{"formula": "ordered SnSe₀.₅Te₀.₅", "case": "sheet", "xc": "PBE", "remark": "doubtful: it includes the strain energy of another functional's geometry", "formation energy from the elements [eV/atom]": -0.27}
{"formula": "tungsten(IV) telluride", "case": "sheet", "xc": "HSE06", "E_vac − E_CBM [eV]": 3.30}
{"formula": "Al₃NO₃", "sg": "No. 166", "case": "lattice parameters set to Ga₃NO₃ values", "xc": "HSE06@PBE", "theoretical min. direct gap [eV]": 4.436}
{"formula": "potassium scandium tin oxide (KScSn₂O₆)", "sg": "No. 25", "xc": "GLLB-SC", "remark": "doubtful", "hole eff. mass (directional harmonic avg.) [m0]": 3.775}
{"formula": "ordered Ta₀.₅Nb₀.₅P", "sg": "No. 156", "xc": "PBEsol", "electronic density of states near the Fermi level (within about 0.4 eV) [states/eV per atom]": 0.554}
{"formula": "In₃B₃Sb₅As", "sg": "No. 156", "xc": "PET-OMAD-S (machine-learned potential)", "formation energy from the elements [eV/atom]": 0.29}
{"formula": "cinnabar HgTe", "sg": "P3121", "xc": "SevenNet-0 (machine-learned potential)", "single-crystal elastic constant C44 [GPa]": 9.12, "Poisson's ratio from the Hill-averaged bulk and shear moduli": 0.351, "polycrystalline P-wave velocity [km/s]": 2.008, "shear sound speed (polycrystalline) [km/s]": 0.962, "Debye temperature Θ_D from the average sound velocity [K]": 100.2, "expt.": "HgTe (F-43m): Poisson's ratio = 0.344 (isotropic average of measured elastic constants), longitudinal speed of sound = 2.76 km/s (298 K); HgTe (sphalerite, F-43m): Debye temperature = 142 K (0 K)"}
{"formula": "zirconium niobium nitride (ZrNb₂N₃)", "sg": "No. 71", "xc": "PET-OMat-S (machine-learned potential)", "volume [Å³/atom]": 11.4}
{"formula": "AlBO3", "sg": "R-3c", "case": "on the lattice of ScBO3", "xc": "PBEsol", "remark": "without LO-TO splitting", "maximum zone-center phonon frequency (no LO-TO splitting) [cm-1]": 1089}
{"formula": "lithium scandium niobium nitride (Li₄ScNbN₄)", "sg": "No. 10", "case": "-3% uniaxial strain parallel to [100]", "xc": "PBEsol", "volume [Å³/atom]": 9.2}
{"formula": "molybdenum tungsten nitride (MoW₂N₃)", "sg": "No. 139", "case": "pressure: 6 GPa", "xc": "r²SCAN", "volume [Å³/atom]": 10.1}
{"formula": "V-Mn-Zn compound VMnZn₆", "sg": "No. 123", "case": "(001) in-plane biaxial strain of -2.4%", "xc": "MACE-MPA-0 (machine-learned potential)", "volume [Å³/atom]": 13.9}
{"formula": "ordered Cd₀.₅Hg₀.₅I₂", "sg": "No. 12", "xc": "PBE", "theoretical band gap [eV]": 1.10}
{"formula": "TaS2", "case": "sheet, +2% biaxial strain in its plane", "xc": "PBEsol", "remark": "without LO-TO splitting", "maximum zone-center phonon frequency (no LO-TO splitting) [cm-1]": 388}
{"formula": "tausonite (strontium titanium trioxide)", "case": "(001) in-plane biaxial strain of +4.5%", "xc": "HSE06", "theoretical band gap [eV]": 3.06, "expt.": "unstrained SrTiO3 (cubic perovskite, Pm-3m): band gap = 3.3 eV (indirect, approximate)"}
{"formula": "Au-Hg-Sn compound Au₉HgSn₂", "sg": "No. 5", "case": "+3% equibiaxial strain in (001), other strain components zero", "xc": "r²SCAN", "remark": "doubtful", "strain energy [meV atom⁻¹]": 19.07}
{"formula": "Pb₄Sn₂Sb₂O₁₃", "sg": "No. 44", "xc": "HSE06", "theoretical band gap [eV]": 2.36}
{"formula": "Mo-Pt-Ti-Cu compound Mo₉PtTiCu", "sg": "No. 99", "xc": "PBE", "remark": "doubtful: it includes the strain energy of another functional's geometry", "formation energy from the elements [eV/atom]": 0.13}
{"formula": "InGa3Al2N6", "sg": "P3m1", "xc": "PBE", "m_e* [m0]": 0.19}
{"formula": "Al₃PAs₂", "sg": "No. 119", "xc": "revPBE+D3(BJ)", "remark": "doubtful: it includes the strain energy of another functional's geometry", "formation energy from the elements [eV/atom]": -0.40}
{"formula": "gold vanadium oxide (AuVO₂)", "sg": "No. 166", "case": "+2.25% uniaxial strain parallel to [0001]", "xc": "rVV10", "net magnetic moment μ [μB/atom]": 0.25}
{"formula": "rock-salt rubidium iodide", "xc": "r²SCAN", "hole eff. mass (directional harmonic avg.) [m0]": 1.215, "melting point [K]": 805.6, "expt.": "melting point = 920 K"}
{"formula": "PrNi2Si2", "sg": "I4/mmm", "xc": "PBE", "cell length c [Å]": 9.517, "volumetric mass density [g/cc]": 6.670, "average nearest-neighbor distance ⟨d_NN⟩ [Å]": 2.490, "expt.": "a = 4.043, c = 9.619 Å (diffraction)"}
{"formula": "ordered Ga₀.₇₅Al₀.₂₅N", "sg": "No. 156", "case": "pressure: 20 GPa", "xc": "PET-MAD-S 1.6 (machine-learned potential)", "volume [Å³/atom]": 10.2}